With rev-vdW-DF2, we obtain for GaAlBN3 (space group Cm) an average electron effective mass of 0.35 m0.

Calculations on ZrSi2O6 (space group C222) (-3% uniaxial strain along [010]) with PET-OMat-S (machine-learned potential) yield a volume of 17.3 Å^3/atom.

Calculations on GeBi3SbS7 (space group P3m1) (-1% biaxial strain in the (0001) plane) with rev-vdW-DF2 yield a relative change in the (0001) interplanar spacing of 1.012 %.

With PBE+D3, we obtain for LiAg2Ga (space group Fm-3m) (remark: without LO-TO splitting) a highest phonon wavenumber at q = 0 (without LO–TO splitting) of 351 cm^-1.

With DFT-PBEsol, we obtain for MoCSi (space group I4mm) (+3% biaxial strain in the (001) plane) a DOS near EF (about ±0.2 eV) of 0.447 states/eV per atom, a ⟨vF⟩ of 4.056 10⁵ m/s, a strain-induced change in total energy of 23.45 meV per atom and a mean biaxial stress (tension positive) of 10.34 GPa.

With HSE06@PBE, we obtain for SiC7 (space group P-43m) a calculated E_gap of 3.74 eV.

With rev-vdW-DF2+U, we obtain for SrAl2TiO6 (space group R32) an average electron effective mass of 1.23 m0.

With DFT (LDA), we obtain for SnSiC2 (space group P3m1) (remark: without LO-TO splitting) a highest phonon wavenumber at q = 0 (without LO–TO splitting) of 853 cm^-1.

With DFT (LDA), we obtain for TaPtNi2Si4 (space group Pm) a DOS near EF (about ±0.2 eV) of 0.393 states/eV per atom.

With rigid-ion Morse (force field), we obtain for Cr2O3 (space group R-3c) (-2% biaxial strain in the (10-10) plane) a strain-induced change in total energy of 9.855 meV per atom and a mean biaxial stress (tension positive) of -8.114 GPa.

Calculations on Ti2TaMoAl12 (space group P4/mmm) (+1.5% shear strain between [110] and [001]) with PET-MAD-S 1.6 (machine-learned potential) yield a strain-induced change in total energy of 1.094 meV per atom and a tangential stress of 1.529 GPa.

With DFT (r2SCAN), we obtain for Pb2InTaO6 (space group I4/m) a mass density of 9.767 g/cm^3, a ⟨dNN⟩ of 2.136 Å, a unit-cell edge length a of 5.747 Å, a lattice parameter c of 8.301 Å and a mean distance d_avg of the 8 nearest atoms from the Pb site of 2.752 Å.

With DFT (r2SCAN), we obtain for SnTe2 (space group Fd-3m) a volume of 33.7 Å^3/atom.

With r2SCAN+rVV10, we obtain for Mo3ReSe8 (space group Pmm2) (on the lattice of Mo3ReS8) a DOS near EF (about ±0.4 eV) of 0.216 states/eV per atom.

Calculations on NbAg (space group P4/mmm) (-3% biaxial strain in the (001) plane) with DFT-PBEsol yield a relative change in the (001) interplanar spacing of 3.242 %.

Calculations on Na2HCl (space group P4/mbm) with DFT-PBEsol yield a direction-averaged hole mass mh (harmonic mean) of 1.042 m0.

Calculations on brucite-type H2NiO2 (at 0.5 GPa) with rev-vdW-DF2 (remark: without LO-TO splitting) yield a highest phonon wavenumber at q = 0 (without LO–TO splitting) of 3594 cm^-1. In the lab, H2NiO2 (beta, brucite type, P-3m1) at ambient pressure shows a highest zone-centre phonon of 3636 cm⁻¹ (powder, 300 K, FTIR transmission).

With rigid-ion Morse (force field), we obtain for 2H-CuAlO2 (+2% biaxial strain in the (0001) plane, other dimensions held) a strain-induced change in total energy of 9.226 meV per atom and a mean biaxial stress (tension positive) of 7.186 GPa.

With PET-OMat-S (machine-learned potential), we obtain for HfZrAs3Se (space group P4mm) (+1% biaxial strain in the (110) plane) a strain-induced change in total energy of 2.909 meV per atom and a mean biaxial stress (tension positive) of 2.352 GPa.

With PBE+U, we obtain for Mn4TiSnO8 (space group I-4m2) a volume of 12.4 Å^3/atom.

With DFT (LDA), we obtain for Y3TlZnP4 (space group P-43m) (remark: without LO-TO splitting) a highest phonon wavenumber at q = 0 (without LO–TO splitting) of 315 cm^-1.

With DFT-PBE, we obtain for BeZnS2 (space group P3m1) (+1.5% biaxial strain in the (0001) plane) (remark: without LO-TO splitting) a highest phonon wavenumber at q = 0 (without LO–TO splitting) of 546 cm^-1.

Calculations on PtMn (space group P4/mmm) (at 10 GPa, started as Cmmm) with DFT-PBEsol yield a volume of 13.7 Å^3/atom. In experiments on PtMn (P4/mmm) at ambient pressure, the volume is 13.79 Å³/atom (diffraction).

Calculations on Zr5CuPb3 (space group P63/mcm) (at 2 GPa) with MACE-MPA-0 (machine-learned potential) yield a volume of 21.9 Å^3/atom.